DFT results

Crystal & Symmetry & Case & Theory & Remark & Result & lab value \\
\hline
InOP & C2/m & - & HSE06+D3(BJ) & - & theoretical E_gap 1.16 eV & - \\
AsB4NP2 & P3m1 & - & GFN1-xTB (tight binding) & - & elastic stiffness coefficient c44 109.2 GPa; Poisson's ratio (Hill) 0.249; empirically predicted hardness HV 17.21 GPa; aggregate compressional wave velocity VP 9.575 km s⁻¹; transverse sound velocity vt of the polycrystalline aggregate 5.532 km s⁻¹; Debye temperature from elastic constants 826.8 K & - \\
IrCoRhAl4 & Amm2 & +2% biaxial strain in the (001) plane & r2SCAN & - & first-shell Al bond distance (max.) 3.130 Å; strain perpendicular to the (001) plane -1.193 % & - \\
GeHfIrMn & F-43m & lattice fixed to that of TiMnIrGe & LDA (VWN) & - & max. atomic spin moment ms 0.000 μB & - \\
ordered MoTe1.25S0.75 & Cm & - & HSE06 & - & theoretical E_gap 1.08 eV & - \\
TaCr2 & Fd-3m & - & RPA@r²SCAN & - & formation energy from the elements -0.13 eV/atom & formation enthalpy -27 kJ/mol (at 298 K, from earlier thermochemical measurements) \\
BeSc2SiN4 & I-42m & - & RPA@r²SCAN & - & formation energy from the elements -1.26 eV/atom & - \\
C5H9NO3S & P1 & at p = 3 GPa & rVV10 & - & V/N 8.1 Å³/atom & C5H9NO3S (P1) at ambient pressure: volume 9.70 Å³/atom (298 K, diffraction) \\
Co4NiPt & Pmm2 & - & SevenNet-0 (machine-learned potential) & - & formation energy from the elements -0.02 eV/atom & - \\
TiCo6Si5 & Cmmm & at 1.5 GPa & HSE06 & - & N(E) within ~0.4 eV of EF 0.166 states/eV per atom; spin polarization near EF 97.97 %; max. atomic spin moment ms 1.226 μB & - \\
Al2FeTa6 & P-62m & - & PBEsol & - & V/N 16.4 Å³/atom & - \\
Ag2Bi2ZrO4Se2 & I4/mmm & +0.75% biaxial strain in the (001) plane & r2SCAN & - & strain perpendicular to the (001) plane -0.588 % & - \\
As2PtRb4 & R-3m & - & vdW-DF3-opt2 & - & formation energy from the elements -0.39 eV/atom & - \\
Al2MgO6Sn & P-3m1 & at p = 4.5 GPa & r²SCAN+D3(BJ) & - & E_onset (α = 10 μm⁻¹) 5.572 eV; R at 589 nm 9.032 %; optical constant n at 589 nm 1.851; k at 589 nm 0.105; optical constant n at 193 nm 2.000; k at 193 nm 0.306 & - \\
F3NaZn & R3c & - & r2SCAN & - & formation energy from the elements -2.78 eV/atom & F3NaZn (Pnma): formation enthalpy -1344 kJ/mol (powder, 298 K, solution calorimetry in nitric acid) \\
CrLa2MgO6 & R-3 & - & r²SCAN+SOC & - & magnetic moment 0.20 μB/atom & - \\
CaGaSn & P6_3/mmc & at p = 3 GPa & r2SCAN & - & V/N 24.1 Å³/atom & - \\
La4CoBiSb & Amm2 & +1.5% uniaxial strain along [100] & HSE06 & - & theoretical E_gap 0.00 eV & - \\
alpha-Hg & R-3m & - & LDA & doubtful & mean Fermi velocity ⟨vF⟩ 13.38 10⁵ m/s & - \\
CoNi2Al & P4/mmm & on the lattice of CoNi2Ga & PBEsol & - & atomic orbital magnetic moment (most magnetic element) 0.087 μB & - \\
Cr2HfMo3N6 & P3m1 & - & SG4 & - & N(E) within ~0.4 eV of EF 0.574 states/eV per atom & - \\
As4In7P2Sb & R3m & at p = 6 GPa & GFN1-xTB (tight binding) & - & V/N 26.1 Å³/atom & - \\
B4CoFe4Pd3 & Amm2 & - & PET-OMat-S (machine-learned potential) & - & compression modulus 201 GPa & - \\
CoCr8 & I4/mmm & +4.5% (001) biaxial strain, out-of-plane dimension fixed & r2SCAN & doubtful & N(E) within ~0.2 eV of EF 0.859 states/eV per atom; spin polarization near EF 5.19 %; max. atomic spin moment ms 1.883 μB; E(ε) − E(0) 56.06 meV per atom; mean biaxial stress (tension positive) 11.20 GPa & - \\
Al4S2SiSn & I-4 & - & DD-r²SCANH & - & theoretical lowest direct band-gap energy E_dir 1.917 eV & - \\
Al3CoRh2 & P4/mmm & - & LDA & doubtful: it includes the strain energy of another functional's geometry & formation energy from the elements -0.93 eV/atom & - \\
BeCu3O4 & P-43m & - & r2SCAN & - & V/N 9.8 Å³/atom & - \\
CdS & P6_3mc & - & r2SCAN & - & average electron effective mass 0.14 m₀ & CdS (phase not stated): electron mass 0.2 m_e (isotropic) \\
GaIn5P3Sb3 & P3m1 & - & SCAN & doubtful: it includes the strain energy of another functional's geometry & formation energy from the elements -0.22 eV/atom & - \\
AgAlGa2La & I-4m2 & - & PBEsol & - & formation energy from the elements -0.55 eV/atom & - \\
In2Ta3V3 & I4mm & - & MACE-MPA-0 (machine-learned potential) & - & compression modulus 153 GPa & - \\
CsHgN3O6 & R3 & biaxial ε∥ = -1.5%, (0001) plane & WC & doubtful & orientationally averaged effective hole mass (harmonic average) 1.279 m₀ & - \\